First-principles data

Task: estimate the DFT-HSE06 result for BaAg2SiS4 [I222].
Answer: calculated lowest direct bandgap 2.264 eV
As measured, BaAg2SiS4 (I-42m) has a smallest direct gap of 2.7 eV (powder, diffuse reflectance).

Task: estimate the DFT-HSE06 result for strontium orthogermanate [I4/mmm, tetragonal] ((001) biaxial strain, ε = +1%).
Answer: calculated lowest direct bandgap 4.875 eV

Task: estimate the HSE06+D3(BJ) result for Sn2ZrS5Se [P3m1, trigonal] ((0001) biaxial strain, ε = +1.6%).
Answer: calculated lowest direct bandgap 1.985 eV, elastic strain energy 5.757 meV atom⁻¹ and mean in-plane stress (negative in compression) 2.538 GPa

Task: estimate the DFT-HSE06 result for Pb5SrTe6 [C2/m, monoclinic] ((010) biaxial strain, ε = +1.5%).
Answer: calculated lowest direct bandgap 1.584 eV

Q: What does vdW-DF-C09 give for Ca3SrO4 [Pm-3m, cubic] ((001) in-plane biaxial strain of +3%, no out-of-plane cell relaxation)?
A: The calculated lowest direct bandgap is 3.175 eV.

Q: What does r²SCAN+D3(BJ) give for defect zinc-blende Si3P4?
A: The calculated lowest direct bandgap is 0.688 eV.

Q: What does DFT-HSE06 give for Cd5S2Se3 [R3m, rhombohedral]?
A: The calculated lowest direct bandgap is 1.532 eV.

Q: What does B3LYP give for boron nitride [Fmm2, orthorhombic] (+4.5% shear, axes [001] and [100])?
A: The calculated lowest direct bandgap is 6.295 eV.
Experiment gives BN (hexagonal (h-BN), P63/mmc) a smallest direct gap of 6.4 eV (film, 300 K, photocurrent spectroscopy).

Q: What does HISS give for NbRb2CsSe3Te [Cm, monoclinic] (under uniaxial strain of +2% in the [010] direction)?
A: The calculated lowest direct bandgap is 2.931 eV, the elastic strain energy is 0.663 meV atom⁻¹ and the stress along the uniaxial loading direction (positive for tension) is 0.260 GPa.

Q: What does DFT (LDA) give for KNaMg2P2 [P4mm]?
A: The calculated lowest direct bandgap is 1.484 eV.

Task: estimate the DFT-HSE06 result for lead metastannate [R-3, rhombohedral] (remark: doubtful: it relaxed to a cell whose proportions differ from the given one's by over 8%).
Answer: calculated lowest direct bandgap 4.495 eV
Experiment gives PbSnO3 (Fd-3m) a band gap of 2.8 eV (powder, UV-vis diffuse reflectance).

Task: estimate the HSE12s result for SrInClBr2 [P21/m] (+2.4% biaxial strain in the (001) plane).
Answer: calculated lowest direct bandgap 3.727 eV

Task: estimate the HSE06+D3(BJ) result for arsenic triselenide [C2/m, monoclinic].
Answer: calculated lowest direct bandgap 1.119 eV
Experiment gives As2Se3 (phase not stated) a smallest direct gap of 2.2 eV (single crystal, optical absorption and photoconduction).

Task: estimate the DFT-PBEsol result for BaHSI [P6_3mc, hexagonal].
Answer: calculated lowest direct bandgap 3.795 eV

Task: estimate the DFT-r2SCAN result for PbSnGe2Si8 [P1, triclinic] ((010) biaxial strain, ε = +2.4%).
Answer: calculated lowest direct bandgap 0.558 eV

Q: What does DD-PBE0 give for Pb2BeMgP4 [I-4, tetragonal]?
A: The calculated lowest direct bandgap is 0.629 eV.

Task: estimate the TASK result for AlGaBeTe4 [I-4, tetragonal] ((001) in-plane biaxial strain of +1.6%, no out-of-plane cell relaxation).
Answer: calculated lowest direct bandgap 2.715 eV

Task: estimate the PBEsol+D4 result for sulfur mononitride [P2_1/c, monoclinic] (under an applied pressure of 6 GPa) (remark: doubtful: a label or description may not fit the structure that was computed).
Answer: calculated lowest direct bandgap 1.387 eV

Task: estimate the HSEsol result for GaBP2 [P-4m2, tetragonal] (under uniaxial strain of +1.6% in the [100] direction, other dimensions fixed).
Answer: calculated lowest direct bandgap 1.297 eV

Task: estimate the HISS result for Mg2Cd3S5 [Imm2] (+2% biaxial strain in the (100) plane, other dimensions held).
Answer: calculated lowest direct bandgap 3.051 eV

Task: estimate the DFT-HSE06 result for NaHgInBr6 [P312].
Answer: calculated lowest direct bandgap 3.151 eV

Q: What does HISS give for Ga4BP5 [I-4] (on the lattice of Ga4BAs5)?
A: The calculated lowest direct bandgap is 2.842 eV.

Task: estimate the B1WC result for CdB2SiO6 [R-3, rhombohedral].
Answer: calculated lowest direct bandgap 6.107 eV

Q: What does r²SCANh give for GaAg3P2O8 [C2/m, monoclinic]?
A: The calculated lowest direct bandgap is 3.083 eV.

Task: estimate the DFT-PBEsol result for Ti2P2TeSe [Imm2, orthorhombic] (fixed Zr2P2TeSe cell) (remark: doubtful: the gap is so narrow that the bands may be crossed or inverted).
Answer: calculated lowest direct bandgap 0.120 eV

Q: What does HISS+SOC give for zinc sulfide [P4_2/mnm, tetragonal]?
A: The calculated lowest direct bandgap is 4.021 eV.
Measurements on ZnS (zinc blende, F-43m) find a band gap of 3.68 eV (direct, bulk).

Task: estimate the DD-r²SCANH result for InSc2N3 [C2/c, monoclinic].
Answer: calculated lowest direct bandgap 2.691 eV

Q: What does PBE0 give for HfSiC2 [R3m, rhombohedral]?
A: The calculated lowest direct bandgap is 2.821 eV.

Q: What does AK13 give for alpha-Bi2SeO5 [Aem2] (-0.8% biaxial strain in the (100) plane)?
A: The calculated lowest direct bandgap is 3.848 eV.

Q: What does QSGW give for Mg3ZnO4 [Pm-3m] (-3% uniaxial strain along [111])?
A: The calculated lowest direct bandgap is 7.244 eV.

Task: estimate the r²SCAN+D4 result for ThSrCl6 [R-3, rhombohedral] (+0.75% shear, axes [11-20] and [0001]).
Answer: calculated lowest direct bandgap 5.216 eV

Task: estimate the r²SCAN+SOC result for Rb2Ag2SeTe [P-6m2] (remark: doubtful: the gap is so narrow that the bands may be crossed or inverted).
Answer: calculated lowest direct bandgap 0.108 eV